DFT results

| formula | symmetry | case | expt. | method | remark | result |
|---|---|---|---|---|---|---|
| Mn₄Pt₂CuAg | C222 | - | - | PBEsol | - | net magnetic moment μ 0.03 μ_B/atom |
| RbLiIrF₆ | P312 | - | - | PBEsol | - | E_f -2.16 eV per atom |
| W₃MoO₁₂ | Cm | - | - | PBEsol | - | average volume per atom 14.0 Å3/atom |
| LuBiC₃N₆ | R3 | biaxially strained by +2% in the (0001) plane | - | optB88-vdW | - | calculated direct band gap 2.931 eV |
| L12 TiCo₃ | Pm3̄m | biaxially strained by -1.5% in the (110) plane | - | LDA | - | electronic DOS in a window of about ±0.2 eV centered on the Fermi energy 1.328 states/eV per atom; Fermi-surface average of v_F 2.474 10⁵ m/s; maximum spin magnetic moment on a single atom 0.002 Bohr magnetons; E_strain 7.927 meV atom⁻¹; ⟨σ_∥⟩ (tension positive) -8.126 GPa |
| Ga₄NbO₈ | C2/m | - | - | SevenNet-0 (machine-learned potential) | - | minimum optical phonon frequency ω_min at the Γ point (imaginary modes negative) 87.04 cm^-1 |
| In₂O₃ | C2/m | - | In2O3 (R-3c): volume 12.61 Å³/atom (diffraction) | MACE-MPA-0 (machine-learned potential) | - | average volume per atom 12.7 Å3/atom |
| BeMnO2 | I-42d | - | - | r2SCAN | not the ground state | net magnetic moment μ 1.25 μ_B/atom |
| NbNi₃ | R3̄m | - | - | SOGGA11 | - | electronic DOS in a window of about ±0.4 eV centered on the Fermi energy 0.931 states/eV per atom; relative energy vs. the I4/mmm polymorph 32.99 meV atom⁻¹ |
| SrC2-II | C2/c | - | - | PET-OMat-S (machine-learned potential) | - | compression modulus 44 GPa |
| LiVNO | Pmmn | - | - | PET-OMAD-S (machine-learned potential) | without LO-TO splitting | maximum zone-center phonon frequency (no LO-TO splitting) 665 cm^-1 |
| BaHfAs₂O₈ | P3̄m1 | - | - | r2SCAN | - | calculated direct band gap 4.679 eV |
| CuSbS₂ | Pnma | at 3 GPa | - | PBEsol | - | harmonic mean of the directional hole effective masses 2.077 m0; optical transition energy (median) 2.813 eV |
| Mo₅Pd | Cmmm | - | - | optPBE-vdW | - | average volume per atom 15.8 Å3/atom |
| NpSb | P4/mmm | - | - | HSE06 | doubtful: it relaxed to a cell whose proportions differ from the given one's by over 8% | compression modulus 65 GPa |
| Ba₃ZnP₂O | P4/mmm | at 3 GPa | - | HSE06 | - | calculated bandgap energy 1.05 eV |
| In₂AlP₃ | C2/m | - | - | r2SCAN+rVV10 | - | spectral reflectance at 589 nm 49.55 %; RI at 589 nm 3.952; k (589 nm) 2.610; RI at 193 nm 1.115; k (193 nm) 2.461 |
| monoclinic Ag₂CO₃ | - | ε_[100] = +0.75%, uniaxial | unstrained Ag2CO3 (P21/m): volume 12.57 Å³/atom (diffraction) | PET-MAD-S 1.6 (machine-learned potential) | - | average volume per atom 12.6 Å3/atom |
| Cu₂HgSiSeS₂Te | Cm | ε_[001] = +1%, uniaxial | - | r2SCAN | doubtful | harmonic mean of the directional hole effective masses 0.768 m0 |
| Ta₃Fe₅ | Cmmm | - | - | LDA (VWN) | - | net magnetic moment μ 0.37 μ_B/atom |
| Cr₇Al | I4/mmm | - | - | SevenNet-0 (machine-learned potential) | - | E_f -0.07 eV per atom |
| W₃Ti₂Si₂C₇ | R3m | at 6 GPa | - | r2SCAN | - | volumetric strain -2.620 % |
| Nb₂Si₂CGe₃ | Cmm2 | - | - | PBEsol | - | E_f 0.25 eV per atom |
| D019 WCo3 | P63/mmc | +1.6% biaxial strain in the (10-10) plane | - | HSE06 | - | electronic DOS in a window of about ±0.2 eV centered on the Fermi energy 0.407 states/eV per atom; DOS spin polarization near E_F 57.64 %; maximum spin magnetic moment on a single atom 1.498 Bohr magnetons |
| YP | Pm3̄m | - | YP (NaCl type, Fm-3m): formation enthalpy -73.7 kcal/mol | RPA@r2SCAN | - | E_f -1.23 eV per atom |
| ZrMoSn₂S₈ | C2/m | - | - | PBEsol | - | average volume per atom 22.3 Å3/atom |
| KGaSiS₄ | I4̄ | ordering with I4̄ symmetry, 33% of pairs unlike | - | HSE06 | - | average volume per atom 26.2 Å3/atom |
| InSbO₄ | Cmmm | - | - | LDA | - | calculated bandgap energy 0.19 eV |
| Sc₃InGa₂Al₄Sb₁₀ | C2 | - | - | MVS | - | calculated bandgap energy 1.13 eV |
| MgHgZnS3 | Imm2 | - | - | PBEsol | - | average volume per atom 22.3 Å3/atom |
| Li₂MoF₆ | P312 | biaxially strained by -1% in the (0001) plane | - | HSE06 | - | net magnetic moment μ 0.22 μ_B/atom |
| anti-La2O3-type Mg₃N₂ | - | +3% biaxial (112̄0) strain at constant perpendicular cell length | - | PBEsol | - | m_e* 0.15 m0 |